formula, symmetry, system, method, remark, mean atomic volume [Å³/atom], expt.
BaSrZnWO6, Fm-3m, random alloy, r2SCAN, "The cell didn't keep the structure that is given, since the atoms of one kind of site moved 0.11 Å together, so its values are those of a distorted form", 13.0, -
Sc2Te2.25Se0.75, "Fddd, #70", random mixed crystal, r2SCAN+rVV10, -, 28.2, -
2H delafossite CuCrO2, -, -, r2SCAN+U, -, 10.9, volume = 10.92 Å³/atom (diffraction)
orthorhombic LaInO3, Pnma, -, r2SCAN, -, 14.1, "volume = 13.97 Å³/atom (295 K, diffraction)"
TaNbS4, "Pm, #6", -, r2SCAN+rVV10, -, 19.7, -
NbxMn1−xNiP (x = 0.75), "Pnma, #62", random mixed crystal, r2SCAN, -, 12.7, -
high-pressure clinoenstatite (MgSiO3), C2/c, -, r2SCAN, -, 10.1, MgSiO3 (Pbca): volume = 10.42 Å³/atom (diffraction)
Y2Cu(SO4)2(TeO3)2, "P-1, #2", -, r2SCAN, -, 13.3, "volume = 13.27 Å³/atom (298 K, diffraction)"
AgSbI, "P-1, #2", -, r2SCAN+rVV10, -, 31.8, -
ScPd2Sn0.25Al0.75, "Fm-3m, #225", random mixed crystal, r2SCAN, -, 16.3, -
Sr6NiRh, C2/m, -, r2SCAN+rVV10, -, 40.6, -
K4Er3ScO8, "R-3m, #166", -, r2SCAN, -, 15.1, -
Mg0.938Ag0.062Te, P63mc, random alloy, r2SCAN+rVV10, -, 33.3, -
BaSn0.2Zr0.8(PO4)2, "C2/m, #12", random mixed crystal, r2SCAN, -, 14.9, -
NixCo1−xSi2 (x = 0.762), "Fm-3m, #225", random mixed crystal, r2SCAN, -, 12.8, -
ZnTe0.378S0.622, F-43m, random alloy, r2SCAN+rVV10, -, 22.4, -
FeInO2Cl2, "Pmm2, #25", -, r2SCAN+U+rVV10, -, 17.9, -
TaP2Se6, R3, -, r2SCAN+rVV10, -, 24.9, -
La3Au4Ge4, "Immm, #71", -, r2SCAN, -, 22.1, -
Pd0.25Rh0.75Si, Pnma, random alloy, r2SCAN, -, 14.0, -
Ni1.833Zn1.167V2O8, "Cmce, #64", random mixed crystal, r2SCAN+U, -, 10.8, -
Nb5Ge3B, "P6_3/mcm, #193", -, r2SCAN, -, 15.4, -
Ba5Cr5O14, "P-3m1, #164", -, r2SCAN, -, 14.2, -
Sn0.758Ti0.242Se2, P-3m1, random alloy, r2SCAN+rVV10, -, 25.5, -